Computed values

crystal	space group	functional	remark	volume per atom [Å³/atom]	experimental value
spinel Mn ferrite	Fd-3m	r2SCAN+D3	D3 may have made this false	10.7	volume = 10.96 Å³/atom (diffraction)
normal spinel magnesium aluminum oxide	-	LAK	-	9.5	volume = 9.42 Å³/atom (diffraction)
metallic lead (Pb)	Fm-3m	HSE06	-	30.9	volume = 30.33 Å³/atom (diffraction)
iron pyroborate (Fe2B2O5)	P-1	PBE	-	9.9	-
ScF3	Pm-3m	PBE0	-	16.4	volume = 16.15 Å³/atom (300 K, diffraction)
Pt2Al3	P-3m1	PBE0	-	15.9	-
BaPd(IO3)4	P1	rev-vdW-DF2	-	16.2	volume = 16.60 Å³/atom (293 K, diffraction)
LuIr2	Fd-3m	MACE-MPA-0 (a learned potential that was trained on PBE), at its own relaxed structure and not DFT's	-	17.7	volume = 17.25 Å³/atom (diffraction)